compound  symmetry  system  method  remark  result  expt.
Hf2CN4 (11-20)  P-3m1  slab thickness = 8.8 Å  r2SCAN  -  E_vac − E_CBM 2.82 eV  -
Ti2AlO5  Cmcm  (001) surface, 14.5 Å film  r2SCAN+D3(BJ)  -  surface energy σ 1.87 J/m²  -
Pt2Ag (11-20)  P-3m1  slab thickness = 12.4 Å  PBEsol  -  workfunction 5.00 eV  -
Zn2HgS3  P1  -  rVV10  -  formation enthalpy -0.53 eV per atom  -
MoO2Cl2  -  N atom occupying an O lattice site (site 2 of 2) in a sheet, 12.5% N substitution  HLE16  -  E_vac − E_CBM 9.16 eV  -
ZnAlNO  Pca2_1  -  HSE06  -  mean atomic volume 11.0 Å^3/atom  -
Th2NSbO  -  (100) film, about 10 Å thick  HSE06  -  theoretical band gap 0.00 eV  -
ScHfIrCu  F-43m  -  SevenNet-0 (machine-learned potential)  -  longitudinal sound speed in the polycrystalline material 3.822 km s⁻¹; transverse acoustic velocity v_T in polycrystalline form 1.193 km s⁻¹; Debye temperature (elastic) 156.6 K  -
LaIrAl6  P4/mmm  Ba atom occupying a La lattice site, 1 out of 4  mBEEF  -  density of electronic states g(E) within roughly 0.4 eV on either side of the Fermi level 0.310 states/eV per atom  -
CaHI  P4/nmm  two-dimensional structure, 2-layer slab  PBEsol+D3(BJ)  -  E_vac − E_VBM 6.49 eV  -
Nb3Mo2CrC4N2  C2/m  -  PBEsol  not the ground state; doubtful  formation enthalpy -0.34 eV per atom  -
Sc2Co2Zn (100)  Immm  slab thickness = 7.9 Å  HSE06  doubtful: it includes the strain energy of another functional's geometry  surface energy σ 1.71 J/m²  -
Cu3AsS4  P-43m  Li atom occupying an As lattice site, 1 out of 8  PBEsol  -  ΔE_sub -0.77 eV  -
L12 MnPt3  -  Nb atom occupying a Mn lattice site, 1 out of 8  r2SCAN  doubtful  ΔE_sub -1.24 eV  -
NaAg3ZrSeS3  R3m  -  HSE06  -  mean atomic volume 26.4 Å^3/atom  -
orthorhombic perovskite SrHfO3  Pnma  -  LDA+U  -  theoretical largest energy gap near the Fermi level 4.043 eV; theoretical ε(lowest unoccupied) − ε(highest occupied) 4.043 eV  SrHfO3 (Pnma): band gap 6.1 eV (film, spectroscopic ellipsometry)